Computed values

In the lab, EuTl3 (Pm-3m) shows a volume of 26.26 Å³/atom (diffraction). According to MACE-MPA-0 (machine-learned potential), EuTl3 (Pm-3m, cubic) has a volume of 30.0 Å³/atom.
According to r2SCAN+D3(BJ), the (11-20) surface of GaAl2N2P (P3m1) (8.3 Å film) has a surface energy of 0.97 J/m2.
At the PBEsol level, the HfZr2TiN4 (11-20) surface (P3m1, trigonal) (7.7 Å thick layer) shows a surface energy of 2.77 J/m2.
At the PBEsol level, La4Ag6CuNi (Fmm2, orthorhombic) (remark: doubtful: the cell and its end members may not have kept one structure) shows an energy of mixing from La2Ag3Cu and La2Ag3Ni in the Pmm2 structure of -0.647 meV/atom.
According to PET-OMAD-S (machine-learned potential), La2Zn2In (P4/mbm, tetragonal) has a lowest optical phonon at the zone centre (negative if imaginary) of 50.25 cm⁻¹.
Measurements on AgCl (Fm-3m) find a smallest direct gap of 5.15 eV. According to HSE06, silver chloride (AgCl) (P42/mnm, tetragonal) has a calculated smallest direct gap of 2.625 eV.
At the HSE06 level, SrTiSn3 (P63/mmc, hexagonal) (remark: doubtful: it includes the strain energy of another functional's geometry) shows an energy of formation of -0.42 eV/atom.
At the SOGGA level, V3Mn4Si (R-3m, rhombohedral) shows a density of states within about 0.4 eV of the Fermi level of 0.633 states/eV per atom, a spin polarisation near the Fermi level of -26.41 % and a largest spin moment on one atom of 0.540 μB.
At the PBEsol level, the Sc5S2 (100) surface (C2/c, monoclinic) (14.5 Å thick layer) shows a density of states within about 0.2 eV of the Fermi level of 1.057 states/eV per atom.
According to r2SCAN+rVV10, a neutral Fe vacancy in Hf3FeCo2 (P-3m1) (36-atom cell) has a density of states within about 0.4 eV of the Fermi level of 0.473 states/eV per atom, a spin polarisation near the Fermi level of 41.11 %, a net spin moment of the cell of 11.41 μB and a largest spin moment on one atom of 1.371 μB.
At the LDA level, the MgCuAs (10-10) surface (P63mc, hexagonal) (17.7 Å thick layer) shows a work function of 4.76 eV.
According to r2SCAN+D3(BJ), Sb12P2Se14Te7 (P1, triclinic) (close dopant pair) has a shortest distance between the two P atoms of 3.957 Å.